C6H13FO5 (P21): calculated and measured properties

### Volume
| source | value | notes |
|---|---|---|
| r2SCAN+rVV10 | 7.48 Å³/atom | calculated |
| expt. | 7.88 Å³/atom | 150 K, diffraction |